With PBE, we obtain for a slab cut parallel to the (100) plane of ZrTiSi₂ (approximately 7 Å thick, indexed in the ordered unit cell, with Co on the outermost Ti sites) a work function of 4.14 eV.
With r²SCAN, we obtain for a 2D form of graphite (carbon) (space group P6₃/mmc, No. 194) (2L) (remark: doubtful) a work function of 4.34 eV. In experiments on C (graphene, P63/mmc), the work function is 4.6 eV (monolayer).
With revPBE+D3(BJ), we obtain for the (110) surface of indium(II) telluride (space group Fm3̄m, No. 225) (4.4 Å slab) a work function of 4.49 eV.
Calculations on the (010) surface of TaW₆ (space group Fmmm, No. 69) (4.5 Å slab) with r²SCAN yield a work function of 4.69 eV.
With PBE, we obtain for the (10-10) surface of RuIr (space group P-3m1) (9.4 Å film) a work function of 5.15 eV.
With r²SCAN, we obtain for the (010) surface of IrMoO₅ (space group Amm2, No. 38) (7.9 Å slab) a work function of 5.34 eV.
With r²SCAN, we obtain for the (0001) surface of Co₂AlSi₂ (space group P3̄m1, No. 164) (18.5 Å slab) a work function of 5.05 eV.
With r²SCAN, we obtain for the (010) surface of FeNiB₂ (space group Pmc2₁, No. 26) (11.7 Å slab) (remark: doubtful) a work function of 4.93 eV.
Calculations on the (100) surface of IrCoSi2 (space group P21) (9.2 Å film) with r²SCAN yield a work function of 4.85 eV.
Calculations on the (010) surface of TiVO₄ (space group Cmmm, No. 65) (9.8 Å slab) with PBEsol yield a work function of 5.24 eV.
With PBE+D3(BJ), we obtain for a 2D form of VSnS₂Se₂ (space group C2/m, No. 12) (2L) a work function of 5.56 eV.
Calculations on a 2D form of TiSnSSe₃ (space group Pm, No. 6) (2L) with r²SCAN+SOC yield a work function of 5.87 eV.
Calculations on the (010) surface of WMoGeSi₃ (space group Amm2, No. 38) (9.1 Å slab) with PBEsol yield a work function of 4.40 eV.
With PBE, we obtain for the (11-20) surface of TiCuAl (space group P3m1) (4.2 Å film) a work function of 4.05 eV.
Calculations on a 2D form of GeGa₂Te₄ (space group R3m, No. 160) (2L) with LDA (remark: doubtful) yield a work function of 5.04 eV.
Calculations on the (100) surface of PtNiSi₂ (space group Pmn2₁, No. 31) (7.0 Å slab) with PW91 yield a work function of 4.89 eV.
Calculations on a sheet of CuSnO2 (space group P4mm) (3 layers) with LDA (remark: doubtful) yield a work function of 4.87 eV.
Calculations on the (110) surface of TaTiSi₄ (space group F222, No. 22) (4.1 Å slab) with PBEsol yield a work function of 4.18 eV.
Calculations on the (101̄0) surface of Ta₅NbN₆ (space group P6̄2m, No. 189) (13.5 Å slab) with r²SCAN yield a work function of 4.64 eV.
With RPBE, we obtain for the (101) surface of L10 NiFe (12.1 Å slab) a work function of 4.59 eV.
Calculations on the (010) surface of Ga3P2Sb (space group Imm2) (6.1 Å film) with r²SCAN+rVV10 yield a work function of 4.76 eV.
With PBEsol, we obtain for the (100) surface of ruthenium(IV) sulfide (space group Pnnm, No. 58) (11.3 Å slab) a work function of 4.97 eV.
Calculations on the (0001) surface of trigonal tellurium (8.0 Å slab) with HSE06 yield a work function of 5.16 eV. Measurements on Te (A8, P3121) find a work function of 4.73 eV (thermionic).
Calculations on the (0001) surface of Ni₉Al₂Ge (space group P3̄m1, No. 164) (18.3 Å slab) with PBEsol yield a work function of 4.95 eV.